Computed values

According to HSE06+D3(BJ), Nb₄Si₃GeS₄ [I-42m, tetragonal] has a density of states within about 0.4 eV of the Fermi level of 0.334 states/eV per atom.
At the DFT-r2SCAN level, Ag2InGaF6 [C2/m] shows a formation energy of -2.03 eV/atom.
At the GFN1-xTB (tight binding) level, InGa2BAs4 [R3m] (-2.4% biaxial strain in the (0001) plane) shows a volume of 20.9 Å³/atom.
According to SOGGA, PdSr₃As₄ [Immm, orthorhombic] (under biaxial strain of +2.4% in the (001) plane) has a volume of 26.9 Å³/atom.
At the r²SCANh level, Hf₂ZrO₆ [Cm, monoclinic] shows a theoretical smallest direct gap of 5.567 eV.
According to rSCAN, K₃H₂Br [P-3m1, trigonal] has a mean electron effective mass of 0.49 m_e.
According to PET-OMat-S (machine-learned potential), PtTa₄ [I4/m, tetragonal] has a shear modulus (Hill average) of 67.35 GPa, a Young's modulus (Hill average) of 182.4 GPa, an elastic constant C11 of 293.5 GPa, an elastic constant C12 of 155.9 GPa, an elastic constant C13 of 176.0 GPa and an elastic constant C33 of 272.5 GPa.
According to DFT-HSE06, AgLiF₂ [R-3m, rhombohedral] has a lattice constant a of 3.024 Å, a lattice constant c of 18.71 Å, a density of 5.137 g/cm³ and a mean distance to the nearest neighbour of 2.047 Å.
According to DFT-r2SCAN, NaLi2AcP2 [P-3m1] (-3% biaxial strain in the (0001) plane) has a lattice constant a of 4.275 Å, a lattice constant c of 7.372 Å, a density of 4.638 g/cm³, a mean distance to the nearest neighbour of 2.676 Å, a shortest distance from P to its first shell of neighbours of 2.557 Å and a longest distance from P to its first shell of neighbours of 3.134 Å.
According to optB86b-vdW, Al₂ZnB₆ [P6/mmm, hexagonal] (keeping the MgAl₂B₆ lattice) has a density of states within about 0.2 eV of the Fermi level of 0.104 states/eV per atom.
According to DD-PBE0, α-Al₄SiC₄ (under biaxial strain of +1.5% in the (0001) plane) has a theoretical band gap of 1.97 eV. Measurements on unstrained Al4SiC4 (hexagonal wurtzite-type Al4SiC4, P63mc) find a band gap of 2.5 eV (phase modulated spectroscopic ellipsometry).
At the DFT-r2SCAN level, As₂SO₆ [C2/c, monoclinic] (remark: doubtful) shows a hole mass (harmonic mean over directions) of 2.704 m_e.
According to MACE-MPA-0 (machine-learned potential), Be2GePbP4 [I-4] has an elastic constant C44 of 44.76 GPa, a Poisson's ratio (Hill average) of 0.301, a longitudinal speed of sound in a polycrystal of 5.061 km/s, a transverse speed of sound in a polycrystal of 2.698 km/s and an elastic Debye temperature of 333.9 K.
At the PET-OMAD-S (machine-learned potential) level, Al₃WHf₂ [R-3m, rhombohedral] shows a volume of 17.1 Å³/atom.
According to DFT-r2SCAN, KIBr₂ [R-3m, rhombohedral] (remark: without LO-TO splitting) has a highest zone-center phonon frequency of 163 cm-1.
At the DFT-HSE06 level, Pb₂TeCl₂ [R-3m, rhombohedral] shows a theoretical smallest direct gap of 2.391 eV.